Computed values

SnSi₃O₈ (space group Immm, No. 71) ((001) plane strained biaxially by -1%) was studied in SevenNet-l3i5 (machine-learned potential), where its mean atomic volume equals 8.9 Å³ per atom.
Within LDA, 2H-WTe₂ is found to have a calculated energy band gap of 0.79 eV. Experiment gives WTe2 (1T', 6-layer polytype) a band gap of 0.06 eV (quantum spin Hall monolayer on bilayer graphene/6H-SiC, ARPES).
Within PET-MAD-S 1.6 (machine-learned potential), Hf₂Zr₃CN₄ (space group R3̄m, No. 166) ((0001) plane strained biaxially by +1%) is found to have a strain energy per atom of 2.942 meV atom⁻¹ and a mean in-plane normal stress in the tension-positive convention of 3.858 GPa.
Within PBE, Ba₂Zr₂Se₃Te₃ (space group P6̄m2, No. 187) is found to have a mean atomic volume of 32.3 Å³ per atom.
Within PET-OMAD-S (machine-learned potential), WSiAs (space group P4/nmm, No. 129) (lattice fixed to that of TaSiAs) is found to have a lowest optical phonon frequency at Γ (imaginary shown as negative) of 96.02 cm⁻¹.
Within PBEsol, Mn₃Fe₂Ni₅ (space group P4/mmm, No. 123) is found to have a magnetic moment per atom of 1.99 μ_B/atom.
Within PBEsol, Na₆PbWO₈ (space group P2, No. 3) is found to have a density of 5.405 g/cc, an average distance from each atom to its closest neighbor of 2.112 Å, a length of lattice vector a of 5.560 Å, a b-axis length of 6.652 Å, a c of 5.796 Å and a lattice parameter β (conventional cell) of 109.7 deg.
ScSnGeSbSe₅ (space group P3m1, No. 156) ((0001) plane strained biaxially by -1%) was studied in rVV10, where its calculated energy band gap equals 0.39 eV.
Ag₂IBr (space group Imma, No. 74) was studied in PBE, where its density equals 6.489 g/cc, its average distance from each atom to its closest neighbor equals 2.944 Å, its length of lattice vector a equals 5.983 Å, its b-axis length equals 6.020 Å and its c equals 24.02 Å.
Within GW (G0W0 from PBEsol), Li₂ZrTeO₆ (space group R3, No. 146) ((0001) plane strained biaxially by +1.6%) is found to have a calculated smallest direct gap of 5.125 eV.
Within PBEsol, LiMoP₂O₈ (space group P3, No. 143) is found to have a maximum site-projected spin moment of 0.545 μB.
CdZnAl4O8 (space group F-43m) was studied in SevenNet-l3i5 (machine-learned potential) (remark: without LO-TO splitting), where its highest Γ-point phonon frequency equals 807 cm⁻¹.
Sc4InGaN6 (space group Pm) was studied in LDA, where its conduction-band effective mass equals 0.43 m₀.
Within LDA, Ti2CS2 (space group I4/mmm) is found to have an average DOS within approximately ±0.2 eV of the Fermi level of 0.329 states/eV per atom.
InGaAl2Sb4 (space group Pmm2) (at 3 GPa) was studied in r2SCAN+D4, where its calculated smallest direct gap equals 1.141 eV.
Within PBEsol, Hg₅STe₄ (space group R3m, No. 160) (remark: doubtful: it includes the strain energy of another functional's geometry) is found to have an E_form of -0.10 eV per atom.
Within PET-OMat-S (machine-learned potential), a sheet of PtSSe (+2% biaxial strain in its plane) is found to have a strain energy per atom of 8.398 meV atom⁻¹ and an average in-plane stress (tensile positive) of 1.667 N/m.
FeReO₅ (space group P4/n, No. 85) was studied in PBE+U, where its magnetic moment per atom equals 0.00 μ_B/atom.
Within rev-vdW-DF2, GeF₂ (space group P2₁2₁2₁, No. 19) ((100) plane strained biaxially by -3%) is found to have a conduction-band effective mass of 0.98 m₀.
Within PET-MAD-S 1.6 (machine-learned potential), In2Ga2AlAs5 (space group R3m) (+2% uniaxial strain along [1-100]) is found to have a mean atomic volume of 25.3 Å³ per atom.
Within rigid-ion Morse (force field), TiSi2O6 (space group C2) is found to have a mean atomic volume of 14.4 Å³ per atom.
Si4GeSn3 (space group Cm) (-1.5% biaxial strain in the (001) plane) was studied in GFN1-xTB (tight binding), where its strain energy per atom equals 3.280 meV atom⁻¹ and its mean in-plane normal stress in the tension-positive convention equals -1.063 GPa.
Within LDA, NaNbO₃ (space group Pna2₁, No. 33) ((001) plane strained biaxially by +1.5%) is found to have a strain energy per atom of 3.172 meV atom⁻¹.
Within PET-OMat-S (machine-learned potential), TaN (space group P6₃/mmc, No. 194) is found to have a compression modulus of 351 GPa. Measurements on TaN (P-6m2) find a bulk modulus of 369 GPa (powder, synchrotron XRD in a diamond anvil cell to 41 GPa).
RuCuNb₂ (space group P4/mmm, No. 123) was studied in PET-OMat-S (machine-learned potential), where its lowest optical phonon frequency at Γ (imaginary shown as negative) equals 99.32 cm⁻¹.
Within LDA, CdZn₃Te₄ (space group P3m1, No. 156) ((0001) plane strained biaxially by +1.2%) is found to have a conduction-band effective mass of 0.07 m₀.
Within PET-OMat-S (machine-learned potential), Hf₂ZrNbO₈ (space group Amm2, No. 38) (under +3% shear between [001] and [010]) is found to have a strain energy per atom of 0.795 meV atom⁻¹ and a shearing stress (τ) of 0.656 GPa.
Within optB88-vdW, HfNb3O8 (space group Pmmm) (remark: doubtful: it includes the strain energy of another functional's geometry) is found to have an E_form of -3.13 eV per atom.
Within r²SCAN, siderite (FeCO₃) (+3% strain along [11̄00], no Poisson relaxation) is found to have an average distance from each atom to its closest neighbor of 1.462 Å, a shortest O nearest-neighbour distance of 1.294 Å and a longest O bond length in the first coordination shell of 1.294 Å.
Within r²SCAN, rutile TiO2 (space group P42/mnm) (-1.5% biaxial strain in the (100) plane) is found to have a mean atomic volume of 10.3 Å³ per atom. Experimentally, unstrained TiO2 (P42/mnm) has a volume of 10.41 Å³/atom (diffraction).
Within PBE+D3(BJ), an atomically thin sheet of BiSbSe₃ is found to have a lowest optical phonon frequency at Γ (imaginary shown as negative) of 46.29 cm⁻¹.
Within PBEsol, MnO2 (space group Pa-3) (no spin) is found to have a length of lattice vector a of 4.580 Å, a density of 6.011 g/cc and an average distance from each atom to its closest neighbor of 1.875 Å. Experimentally, MnO2 (pyrolusite, P42/mnm) has a density of 5.026 g/cm³ (specific gravity).